Au3ScBr6 (P312, #149); r2SCAN (remark: without LO-TO splitting); maximum zone-center phonon frequency (no LO-TO splitting) 229 cm-1
Cs2TiN2 (Ibam, #72); r2SCAN+rVV10 (remark: without LO-TO splitting); maximum zone-center phonon frequency (no LO-TO splitting) 681 cm-1
Na3AsS3 (R3c, #161); r2SCAN (remark: without LO-TO splitting); maximum zone-center phonon frequency (no LO-TO splitting) 365 cm-1
Na2AgAlP2 (Ibam); r2SCAN (remark: without LO-TO splitting); maximum zone-center phonon frequency (no LO-TO splitting) 408 cm-1
Ba7(CN2)3F8 (C2/m, #12); r2SCAN (remark: without LO-TO splitting); maximum zone-center phonon frequency (no LO-TO splitting) 2033 cm-1
ZrNF (R-3m); r2SCAN+D4 (remark: without LO-TO splitting); maximum zone-center phonon frequency (no LO-TO splitting) 652 cm-1
K3Be2F7 (C2221, #20); r2SCAN+rVV10 (remark: without LO-TO splitting); maximum zone-center phonon frequency (no LO-TO splitting) 898 cm-1
KAlSiO4 (P31c); r2SCAN (remark: without LO-TO splitting); maximum zone-center phonon frequency (no LO-TO splitting) 1119 cm-1
ZrTi(CN2)N2 (P3m1, #156); r2SCAN+rVV10 (remark: without LO-TO splitting); maximum zone-center phonon frequency (no LO-TO splitting) 2108 cm-1
PbAu2(CN)4 (I4/mmm, #139); r2SCAN+rVV10 (remark: without LO-TO splitting); maximum zone-center phonon frequency (no LO-TO splitting) 2210 cm-1
BaMgPF (P4/nmm, #129); r2SCAN (remark: without LO-TO splitting); maximum zone-center phonon frequency (no LO-TO splitting) 375 cm-1
elpasolite-type K2NaGaF6 (Fm-3m); r2SCAN+rVV10 (remark: without LO-TO splitting); maximum zone-center phonon frequency (no LO-TO splitting) 568 cm-1
Ruddlesden-Popper Ba2ZrS4; r2SCAN+rVV10 (remark: without LO-TO splitting); maximum zone-center phonon frequency (no LO-TO splitting) 367 cm-1
Ag3Ir(CN)6 (Im-3m, #229); r2SCAN (remark: without LO-TO splitting); maximum zone-center phonon frequency (no LO-TO splitting) 2290 cm-1
c-BN; r2SCAN+D4 (remark: without LO-TO splitting); maximum zone-center phonon frequency (no LO-TO splitting) 1051 cm-1 [experimental value: highest zone-centre phonon 1056 cm⁻¹ (zinc blende (cubic), Raman scattering)]
CsLiCdS2 (P3m1, #156); r2SCAN (remark: without LO-TO splitting); maximum zone-center phonon frequency (no LO-TO splitting) 322 cm-1
Sc(ClO2)3 (R32, #155); r2SCAN (remark: without LO-TO splitting); maximum zone-center phonon frequency (no LO-TO splitting) 869 cm-1
Tl2Te3 (Pnma, #62); r2SCAN (remark: without LO-TO splitting); maximum zone-center phonon frequency (no LO-TO splitting) 149 cm-1
Rb2TeS4 (C2/m); r2SCAN+rVV10 (remark: without LO-TO splitting); maximum zone-center phonon frequency (no LO-TO splitting) 480 cm-1
Cu4SiS4 (Pa-3); r2SCAN (remark: without LO-TO splitting); maximum zone-center phonon frequency (no LO-TO splitting) 506 cm-1
Cs3PO4 (R3m, #160); PBEsol (remark: without LO-TO splitting); maximum zone-center phonon frequency (no LO-TO splitting) 965 cm-1
TiO2 (P2/m, #10); r2SCAN (remark: without LO-TO splitting); maximum zone-center phonon frequency (no LO-TO splitting) 887 cm-1 [experimental value: TiO2 (rutile, P42/mnm): highest zone-centre phonon 826 cm⁻¹ (B2g, highest Raman-active mode)]
PbLa2S4 (P2221, #17); r2SCAN+rVV10 (remark: without LO-TO splitting); maximum zone-center phonon frequency (no LO-TO splitting) 279 cm-1
Sr2ZrTeO6 (C2/m, #12); r2SCAN (remark: without LO-TO splitting); maximum zone-center phonon frequency (no LO-TO splitting) 708 cm-1